Simulation summary

- AuGd2GeSi2 (No. 69): PBE+U net moment 0.00 μB/atom
- ReVS2Te2 (No. 187): r2SCAN+rVV10 net moment 0.19 μB/atom
- hexagonal FeGe (P6/mmm), spins alternating (0001) planes: LDA net moment 0.00 μB/atom; vs experimental value: FeGe (cubic B20, P213): saturation moment per atom 0.5 μB
- ErSb (Fm-3m), on the lattice of ErAs: TPSS net moment 1.43 μB/atom
- FePd (No. 187): BLYP net moment 1.60 μB/atom; vs experimental value: Fe0.5Pd0.5 (alloy, Fm-3m): saturation moment per atom 1.586 μB
- bcc Fe (No. 229): PBE net moment 2.23 μB/atom; vs experimental value: saturation moment per atom 2.22 μB (from saturation magnetisation)
- TiCoGd2O6 (No. 225): rev-vdW-DF2+U net moment 1.50 μB/atom
- Mn3O2F4 (No. 31): r²SCAN net moment 1.44 μB/atom
- PtCrK4F12 (No. 166): PW91 net moment 0.11 μB/atom
- CrW2S6O3 (No. 65): PBEsol net moment 0.21 μB/atom
- GaNiRbF6 (No. 74): PBE+U net moment 0.00 μB/atom
- TaVNb2S8, sheet: PBE net moment 0.13 μB/atom